## half-Heusler BiPtEr, -2% biaxial strain parallel to (001)
WC results
remark: doubtful: the run may have ended in a false, metastable or unconverged electronic or spin state
net spin moment: 0.90 Bohr magnetons per atom

## Ti2Nb (Fd-3m, cubic)
DFT-HSE06 results
net spin moment: 0.84 Bohr magnetons per atom

## CrPb3SeTe3 (R3m)
r2SCAN+rVV10 results
net spin moment: 0.50 Bohr magnetons per atom

## Pd5MnP (P4/mmm, tetragonal), in the MnNi5P lattice
HSE12 results
net spin moment: 0.64 Bohr magnetons per atom
measured: unstrained Pd5MnP (anti-CeCoIn5-type tetragonal, P4/mmm): saturation moment per atom = 0.5714 μB (powder, 2 K, isothermal magnetization)

## K2FeGeTe4 (I-42m), -0.5% uniaxial strain along [001]
M06-SX results
net spin moment: 0.50 Bohr magnetons per atom

## AgCo2Hf (P4/mmm, tetragonal)
r2SCAN+rVV10 results
net spin moment: 0.22 Bohr magnetons per atom

## NiCo5 (P4/mmm, tetragonal)
DFT-r2SCAN results
net spin moment: 1.67 Bohr magnetons per atom

## VMgO3 (Cmcm, orthorhombic), +1.6% biaxial strain parallel to (100)
DFT (LDA) results
net spin moment: 0.20 Bohr magnetons per atom

## Au5Mn (Cmmm, orthorhombic), in the MnPd5 lattice
DFT-HSE06 results
net spin moment: 0.77 Bohr magnetons per atom

## RuCrZrV (P4mm, tetragonal)
rev-vdW-DF2 results
net spin moment: 0.13 Bohr magnetons per atom

## MoMn2O6 (P-31m)
DFT-r2SCAN results
net spin moment: 0.89 Bohr magnetons per atom

## NbFePb2O6 (Fm-3m, cubic)
DFT-r2SCAN results
remark: not the ground state; doubtful: two programs disagree under PBEsol
net spin moment: 0.50 Bohr magnetons per atom

## Fe2SrBaS6 (Fm-3m, cubic)
WC results
net spin moment: 0.67 Bohr magnetons per atom

## MnWB4 (Immm)
DFT-HSE06 results
net spin moment: 0.76 Bohr magnetons per atom

## Co2FeSi (Fm-3m), -3.6% uniaxial strain along [001]
LAK results
net spin moment: 1.50 Bohr magnetons per atom
measured: unstrained Co2FeSi (L2_1 Heusler, Fm-3m): saturation moment per atom = 1.492 μB (5 K, SQUID magnetometry)

## TiVS4 (P2/m)
vdW-DF-C09 results
net spin moment: 0.04 Bohr magnetons per atom

## Ni3Co (R-3m, rhombohedral)
DFT-HSE06 results
remark: doubtful: the cells may be in different spin or electronic states, so their differences needn't come from the stated change
net spin moment: 1.10 Bohr magnetons per atom
measured: Ni3Co (alloy, Fm-3m): saturation moment per atom = 0.9625 μB (magnetic induction)

## InNi3 (P63/mmc, hexagonal), -1.6% [1-100] uniaxial strain
r2SCAN+rVV10 results
net spin moment: 0.21 Bohr magnetons per atom

## VRuPt2 (P4/mmm)
MS0 results
net spin moment: 0.16 Bohr magnetons per atom

## NiFeAs (P-62m, hexagonal)
DFT-r2SCAN results
remark: not the ground state
net spin moment: 0.95 Bohr magnetons per atom

## NbMn4Pb (F-43m)
WC results
net spin moment: 1.48 Bohr magnetons per atom

## Al3Rh2Mn (P4/mmm, tetragonal)
DFT (LDA) results
net spin moment: 0.34 Bohr magnetons per atom

## Ru4Mo3V (P-6m2, hexagonal)
WC results
net spin moment: 0.09 Bohr magnetons per atom

## RhNaF6 (R-3, rhombohedral), -0.8% biaxial strain parallel to (0001)
DFT-PBEsol results
net spin moment: 0.25 Bohr magnetons per atom

## TiTaCoAl5 (P4/mmm), on the lattice of TiTaNbAl5
DFT-HSE06 results
net spin moment: 0.55 Bohr magnetons per atom

## VTl2F6 (Fm-3m, cubic), +1.6% [111] uniaxial strain
DFT-PBEsol results
net spin moment: 0.11 Bohr magnetons per atom

## FeRu3Al4 (P4/mmm)
DFT (LDA) results
net spin moment: 0.19 Bohr magnetons per atom

## Co4Si (I4/m, tetragonal), -1% [001] uniaxial strain
DFT-PBEsol results
net spin moment: 0.82 Bohr magnetons per atom

## VZrHf2N4 (P4mm, tetragonal)
r2SCAN+SOC results
remark: not the ground state
net spin moment: 0.01 Bohr magnetons per atom

## CaInVF6 (P312), -2.25% uniaxial strain along [0001]
PBEsol+SOC results
net spin moment: 0.22 Bohr magnetons per atom

## MnO2 (Pnnm, orthorhombic), 4.5 GPa
AM05 results
net spin moment: 1.00 Bohr magnetons per atom

## C15 Co2Ta
PBEsol+SOC results
net spin moment: 0.22 Bohr magnetons per atom